compound; symmetry; theory; remark; theoretical widest gap near the Fermi level [eV]; theoretical gap between filled and empty levels [eV]; largest spin moment on one atom [μB]; measured
Sr2CrNbO6; #12; HSE06 hybrid DFT; not the ground state; 3.235; 3.235; 2.552; Sr2CrNbO6 (Fm-3m): band gap 2.36 eV (diffuse reflectance)